Calculations on the (100) surface of NbRuAu in Cmcm (6.1 Å film) with HSE06 yield a DOS within ~0.2 eV of EF of 0.579 states/eV per atom.
With HSE06, we obtain for a (100) slab of ditantalum silicide (Ta₂Si) in I4/mcm (d_slab = 12.3 Å) a DOS within ~0.2 eV of EF of 0.554 states/eV per atom.
With HSEsol, we obtain for a (110) slab of V₃Mo in Cmcm (d_slab = 4.9 Å) a DOS within ~0.2 eV of EF of 0.636 states/eV per atom.
With LDA, we obtain for a (11-20) slab of MgSc₄AgZn₂ in R-3m (d_slab = 9.6 Å) a DOS within ~0.2 eV of EF of 1.208 states/eV per atom.
With r2SCAN, we obtain for the (010) surface of La3PtCu in C2/m (6.1 Å film) a DOS within ~0.2 eV of EF of 1.036 states/eV per atom.
With HSE06, we obtain for a (100) slab of SrZnIn₂Sn in I4mm (d_slab = 7.1 Å) (remark: doubtful) a DOS within ~0.2 eV of EF of 0.337 states/eV per atom.
With r2SCAN, we obtain for the (10-10) surface of LaPdHg in P-62m (6.7 Å film) (remark: doubtful) a DOS within ~0.2 eV of EF of 0.698 states/eV per atom.
With HSE06, we obtain for a (100) slab of HfNiSi₃ in Cmmm (d_slab = 3.9 Å) a DOS within ~0.2 eV of EF of 0.288 states/eV per atom.
Calculations on a (101) slab of ZrNbN in P4/nmm (d_slab = 9.1 Å) with optB86b-vdW yield a DOS within ~0.2 eV of EF of 0.877 states/eV per atom.
Calculations on MgTiIrPt in I-4m2 with HSE06 yield a DOS within ~0.2 eV of EF of 0.221 states/eV per atom and a Fermi-surface average of vF of 8.093 10⁵ m/s.
With r2SCAN, we obtain for a (11-20) slab of TiPd₄Al₃ in R-3m (d_slab = 10.9 Å) a DOS within ~0.2 eV of EF of 0.568 states/eV per atom.
Calculations on a slab model of the (100) surface of Co₂PtNi₃Al₆ (approximately 12 Å in thickness, {102}-oriented in the parent tetragonal frame, copper in place of the outermost cobalt) with r2SCAN yield a DOS within ~0.2 eV of EF of 0.375 states/eV per atom, a spin polarisation of the electronic states near the Fermi level of -3.43 % and a max. atomic spin moment ms of 0.963 μ_B.
With HSE12, we obtain for WMo9 in P4/mmm (remark: doubtful) a DOS within ~0.2 eV of EF of 0.412 states/eV per atom.
In experiments on Fe3Ge (Pm-3m), the ordered moment is 2.2 μB (for Fe, magnetization and Mossbauer spectroscopy). With PBEsol, we obtain for Fe₃Ge in Pm-3m a DOS within ~0.2 eV of EF of 0.760 states/eV per atom, a Fermi-surface average of vF of 2.350 10⁵ m/s, a spin polarisation of the electronic states near the Fermi level of -63.47 % and a max. atomic spin moment ms of 2.144 μ_B.
With PBEsol, we obtain for a (0001) slab of Nb₃C₂ in R-3c (d_slab = 15.0 Å) a DOS within ~0.2 eV of EF of 0.471 states/eV per atom.
Calculations on the (010) surface of WInO4 in Cmmm (10.5 Å film) with r2SCAN yield a DOS within ~0.2 eV of EF of 0.580 states/eV per atom.
Calculations on Mg₂NbPd₃ in P4/mmm with HSE06 yield a DOS within ~0.2 eV of EF of 0.341 states/eV per atom.
Calculations on a (100) slab of RhPt₃ in I4/mmm (d_slab = 3.9 Å) with HSE06 (remark: doubtful) yield a DOS within ~0.2 eV of EF of 0.646 states/eV per atom.
Calculations on a (110) slab of Ba₈Pt₃Pd₂ in C2/m (d_slab = 22.9 Å) with PBEsol yield a DOS within ~0.2 eV of EF of 0.503 states/eV per atom.
Calculations on the (110) surface of Sc4AuGa3 in P4/mmm (9.4 Å film) with r2SCAN yield a DOS within ~0.2 eV of EF of 0.762 states/eV per atom.
Calculations on Sc₄SiPS₂ in I-4m2 with r2SCAN yield a DOS within ~0.2 eV of EF of 0.233 states/eV per atom.
Calculations on a (001) slab of Pt₃Si in Pnma (d_slab = 13.8 Å) with PBEsol yield a DOS within ~0.2 eV of EF of 0.428 states/eV per atom.
Calculations on TaRh2Al in I4/mmm with LDA yield a DOS within ~0.2 eV of EF of 0.489 states/eV per atom and a Fermi-surface average of vF of 3.483 10⁵ m/s.
Calculations on a (11-20) slab of Ta₃MoGa₂C₂ in P3m1 (d_slab = 7.7 Å) with r2SCAN yield a DOS within ~0.2 eV of EF of 0.569 states/eV per atom.
Calculations on a (100) slab of Ag₄Zn₂Ga₅ in C2/m (d_slab = 9.5 Å) with r2SCAN yield a DOS within ~0.2 eV of EF of 0.279 states/eV per atom.
Calculations on a slab model of the (110) surface of ZrTiCu (approximately 9 Å thick) with PBEsol yield a DOS within ~0.2 eV of EF of 1.346 states/eV per atom.
With WC, we obtain for a (110) slab of MnPd₈ in I4/mmm (d_slab = 11.6 Å) a DOS within ~0.2 eV of EF of 1.378 states/eV per atom, a spin polarisation of the electronic states near the Fermi level of 10.78 % and a max. atomic spin moment ms of 3.781 μ_B.
With HSE06, we obtain for a slab model of the (101) surface of Ag₂In (t_film ≈ 8 Å, surface ∥ parent {610}_cubic, outermost In → Bi) a DOS within ~0.2 eV of EF of 0.308 states/eV per atom.
With HSE06, we obtain for a (100) slab of LaTi₂Rh₂ in I4/mmm (d_slab = 6.4 Å) a DOS within ~0.2 eV of EF of 0.745 states/eV per atom.
Calculations on the (110) surface of NbRuCu in I4mm (4.6 Å film) with BEEF-vdW yield a DOS within ~0.2 eV of EF of 0.982 states/eV per atom.
With HSEsol, we obtain for a (001) slab of PtAu₄Ag₄ in I4/mmm (d_slab = 4.1 Å) (remark: doubtful: the k-mesh, or the interpolation on it, may be too coarse) a DOS within ~0.2 eV of EF of 0.181 states/eV per atom.
Calculations on a (11-20) slab of Nb₄B₂SnAs in P-6m2 (d_slab = 5.0 Å) with PBEsol yield a DOS within ~0.2 eV of EF of 0.562 states/eV per atom.